Simulation summary

Q: What does revPBE give for Nb2V2CN3 in Cm, monoclinic?
A: The calculated VBM–CBM gap is 0.00 eV.

Task: estimate the DFT (PBE) result for a two-dimensional crystal of 1T-PtSe2 in P-3m1, trigonal (1 layer).
Answer: calculated VBM–CBM gap 1.34 eV
Experimentally, PtSe2 (1T, P-3m1) has an optical gap of 0.83 eV (few layers, 2 layers, 4.5 K, spectroscopic ellipsometry).

Task: estimate the DFT (PBE) result for CdSnP2(11-20) in R3m, rhombohedral (8.5 Å film).
Answer: calculated VBM–CBM gap 0.55 eV
When bulk CdSnP2 (chalcopyrite, I-42d) is measured, the band gap is 1.17 eV.

Task: estimate the DFT (PBE) result for a two-dimensional crystal of PdNb2S6.
Answer: calculated VBM–CBM gap 0.00 eV

Q: What does WC give for the (100) surface of Zn4Se2TeS in I-42m (8.5 Å film)?
A: The calculated VBM–CBM gap is 0.60 eV.

Task: estimate the DFT (PBEsol) result for ScAgS2(11-20) in R3m, rhombohedral (5.5 Å film).
Answer: calculated VBM–CBM gap 1.50 eV

Task: estimate the DFT (r2SCAN) result for a (110)-oriented film of ScVSi4 (about 8 Å thick (on the ordered crystal's own axes), with Y for the outermost Sc).
Answer: calculated VBM–CBM gap 0.00 eV

Q: What does hybrid DFT (HSE06) give for Cd2TiSnO6 in R3, rhombohedral?
A: The calculated VBM–CBM gap is 3.76 eV.

Q: What does DFT (r2SCAN) give for rock-salt MgS(0 0 1) in Fm-3m, cubic (15.7 Å film)?
A: The calculated VBM–CBM gap is 3.42 eV.

Task: estimate the AM05 result for TiSiO4 in C2, monoclinic.
Answer: calculated VBM–CBM gap 3.83 eV

Task: estimate the DFT (PBE) result for GaAlO3(0 1 0) in Cc, monoclinic (8.4 Å film).
Answer: calculated VBM–CBM gap 3.14 eV
Experiment gives GaAlO3 (alloy, R-3c) a band gap of 6.45 eV (film, XPS energy-loss onset).

Task: estimate the optB88-vdW result for a two-dimensional crystal of 2H-NbS2 (2 layers).
Answer: calculated VBM–CBM gap 0.00 eV
When bulk NbS2 (2H, P63/mmc) is measured, the band gap is 0 eV (a metal, no gap).